SrCa4Sb4 (Cmce) | r2SCAN+rVV10 | formation energy per atom: -1.18 eV atom⁻¹
LiReF8 (P4/nnc) | HSE06 | theoretical E_gap: 3.25 eV
Sn (Cmce) | r2SCAN | volume per atom: 37.5 Å³ per atom; vs lab value: Sn (I41/amd): volume 27.06 Å³/atom (298 K, diffraction)
NiZr4S8 (C2/m) | r2SCAN | theoretical E_gap: 0.37 eV
BeVN2 (P63mc) | r2SCAN | formation energy per atom: -1.07 eV atom⁻¹
orthorhombic Ca5Sb3 | r2SCAN+rVV10 (remark: the magnetic order is undecided) | net magnetization: 0.12 μ_B/atom
KBrF (I4/mmm) | r2SCAN+rVV10 | volume per atom: 23.1 Å³ per atom
Pd9Te8 (Fm-3m) | PBE | volume per atom: 24.9 Å³ per atom
CsAgF2 (R-3m) | HSE06 | theoretical E_gap: 4.43 eV
Al2Se3 (Cc) | r2SCAN | volume per atom: 25.4 Å³ per atom; vs lab value: volume 24.63 Å³/atom (diffraction)
Pt6Be2Al7 (C2/m) | r2SCAN | mass density: 9.94 g cm⁻³ | energy above the lowest-energy combination of other phases: 92 meV/atom | cohesive energy per atom: 5.36 eV atom⁻¹ | density of states at the Fermi level: 0.25 per eV per atom
SrPdPb (Pnma) | PBE | mass density: 8.29 g cm⁻³ | energy above the lowest-energy combination of other phases: -67 meV/atom | cohesive energy per atom: 3.35 eV atom⁻¹ | density of states at the Fermi level: 0.44 per eV per atom